Computed values

Ni2BC (space group Amm2), m/n superlattice, m = 1, n = 1
functional: DFT (LDA)
formation energy from the elements: 0.11 eV per atom

SnSeS (space group P3m1), m/n superlattice, m = 2, n = 2
functional: HSE06+D3
calculated E_gap: 1.56 eV
expt.: SnSeS (alloy, P-3m1): band gap = 1.59 eV (nanostructure, diffuse reflectance)